Calculated properties

TaNO2F6 in C2/m (at 1 GPa) was studied in HSE06+D3, where its theoretical minimum direct energy gap equals 6.108 eV.

Within HSE06, TiSnSe$_4$O$_{12}$ in P-1 is found to have a theoretical minimum direct energy gap of 4.345 eV.

Measurements on unstrained WO3 (P21/c) find a smallest direct gap of 3.5 eV (direct optical gap, photoelectrochemical). Within M06-SX, WO$_3$ in P-42$_1$m (uniaxially strained by -1.6% along [001]) is found to have a theoretical minimum direct energy gap of 3.213 eV.

Within B3PW91, CsCu2P in I41/amd (at 2 GPa) is found to have a theoretical minimum direct energy gap of 2.266 eV.

CH$_4$N$_2$Te in Pnma was studied in DD-RSH-CAM, where its theoretical minimum direct energy gap equals 5.006 eV.

Within HSE06, Mg$_2$ZnSnO$_4$ in C2/m is found to have a theoretical minimum direct energy gap of 1.834 eV and a median ħω of optical transitions of 5.695 eV.

C4H10N2O4 in Pccn (+2% biaxial strain in the (010) plane, other dimensions held) was studied in HISS, where its theoretical minimum direct energy gap equals 7.920 eV.

Within r2SCAN+D3(BJ), C$_6$Cl$_2$N$_2$S$_4$ in P2$_1$/c ((001) plane strained biaxially by +2.4%, remaining dimensions unchanged) is found to have a theoretical minimum direct energy gap of 1.019 eV.

Within r2SCAN, Rb$_6$O$_2$ClBr in Cmmm is found to have a theoretical minimum direct energy gap of 0.992 eV.

Within rev-vdW-DF2, HfSe$_3$ in P2$_1$/m (uniaxially strained by +1% along [100]) (remark: doubtful: the gap is so narrow that the bands may be crossed or inverted) is found to have a theoretical minimum direct energy gap of 0.420 eV.

Within DD-r2SCANH, NaScPb$_2$O$_6$ in R3 is found to have a theoretical minimum direct energy gap of 2.304 eV.

Within B3PW91, CaN6 in Fddd (-2.4% biaxial strain in the (100) plane) is found to have a theoretical minimum direct energy gap of 5.005 eV.

Experimentally, Sr2SnO4 (Cmce) at ambient pressure has an optical gap of 4.6 eV (roughly, at an unstated temperature, by optical absorption). Within B3LYP, Ruddlesden-Popper Sr2SnO4 in I4/mmm (at 3 GPa) is found to have a theoretical minimum direct energy gap of 5.465 eV and a median ħω of optical transitions of 11.21 eV.

Y$_2$Ga$_4$ScAlN$_8$ in Amm2 was studied in HSE06, where its theoretical minimum direct energy gap equals 3.058 eV and its median ħω of optical transitions equals 7.317 eV.

Rb$_2$Sn$_2$O$_3$ in R-3m (+3.6% [1-100]/[0001] shear strain) was studied in PBE0@PBE, where its theoretical minimum direct energy gap equals 2.309 eV.

Rb$_3$TlNa$_2$Li$_2$Te$_4$ in Fmm2 was studied in B3LYP, where its theoretical minimum direct energy gap equals 3.242 eV.

Within HSE06+D3, C$_2$H$_6$Hg in P2$_1$/c (at 0.5 GPa) is found to have a theoretical minimum direct energy gap of 5.242 eV.

Within r2SCAN, Sc$_2$AsPO$_6$ in R3m is found to have a theoretical minimum direct energy gap of 3.964 eV.

Within B3PW91, Cu6SnMoS8 in F-43m (+5.4% shear strain between [110] and [001]) is found to have a theoretical minimum direct energy gap of 2.053 eV.

As measured, SnO (P4/nmm) has a smallest direct gap of 2.27 eV. Within DSH, SnO in Pca21 is found to have a theoretical minimum direct energy gap of 3.068 eV and a median ħω of optical transitions of 5.335 eV.

Within GW (G₀W₀@r2SCAN), AgC$_6$F$_5$ in Cmcm (+1.12% [001]/[100] shear strain) is found to have a theoretical minimum direct energy gap of 5.486 eV.

Sc$_2$GaF$_9$ in P-3m1 (uniaxially strained by -1.2% along [0001]) was studied in HSE06, where its theoretical minimum direct energy gap equals 9.060 eV, its E(ε) − E(0) equals 0.560 meV atom⁻¹ and its stress along the uniaxial loading direction (positive for tension) equals -0.765 GPa.

Ga$_7$P$_5$Sb$_2$ in R3m ((10-10)-plane biaxial strain: +1.5%) was studied in HSE06, where its theoretical minimum direct energy gap equals 0.239 eV.

Within HSE06, TiGeO$_4$ in I4$_1$/amd (with the lattice vectors of ZrGeO$_4$) is found to have a theoretical minimum direct energy gap of 3.997 eV and a hole effective mass m$_h$* harmonically averaged over directions of 2.489 m₀.

CO$_2$ in Pnma (at 4 GPa) was studied in HSE06+D3, where its theoretical minimum direct energy gap equals 8.751 eV.

B$_6$NP$_4$As in P3m1 was studied in HSE06, where its theoretical minimum direct energy gap equals 1.075 eV.

CSe$_2$ in R-3c (at 1 GPa) was studied in PBEsol+D3(BJ), where its theoretical minimum direct energy gap equals 2.375 eV.

Within HSE06@PBE, alpha-CsPbI$_3$ is found to have a theoretical minimum direct energy gap of 1.776 eV.

When In0.8Ga0.2As (alloy, zinc blende, F-43m) is measured, the band gap is 0.51 eV (film, 300 K, photoluminescence). In4GaAs5 in I-4 was studied in PBE0, where its theoretical minimum direct energy gap equals 1.047 eV.

Within rVV10, C$_4$H$_{12}$Sb$_{10}$S$_8$ in P-1 (at 2 GPa) is found to have a theoretical minimum direct energy gap of 0.911 eV.

Cd$_2$Zn$_4$STe$_2$Se$_3$ in Cm ((001)-plane biaxial strain: -2%) was studied in HSE06, where its theoretical minimum direct energy gap equals 1.798 eV, its E(ε) − E(0) equals 7.749 meV atom⁻¹ and its half-trace of the in-plane stress tensor (compression negative) equals -2.226 GPa.

Within HSE06, BaAuN in C2/c is found to have a theoretical minimum direct energy gap of 0.718 eV.